AlIn2NP2 (space group No. 156); HSE06; calculated bandgap energy: 0.0 eV
rock-salt aluminum nitride, -1.5% (111) biaxial strain; r2SCANh; calculated bandgap energy: 6.3 eV [experiment: unstrained AlN (2H, P63mc): band gap = 6.2 eV (direct)]
RbScGeCl6 (space group P312), -0.75% biaxial strain in the (10-10) plane; HSE06; calculated bandgap energy: 4.4 eV
Bi2CaO6 (space group No. 162), +1% (0001) biaxial strain; DSH; calculated bandgap energy: 3.8 eV
Bi2Se2Te (space group No. 160); HSE06+D3(BJ); calculated bandgap energy: 0.5 eV [experiment: Bi2Se2Te (alloy, R-3m): band gap = 0.25 eV (ARPES at 10-80 K)]
CsRbMg2P2 (space group P4mm); vdW-DF3-opt1; calculated bandgap energy: 1.5 eV
AuV (space group No. 129), at 4 GPa; r²SCAN; calculated bandgap energy: 0.0 eV
Be2STe (space group No. 122), +3.6% (001) biaxial strain, out-of-plane dimension fixed; DD-RSH-CAM; calculated bandgap energy: 3.2 eV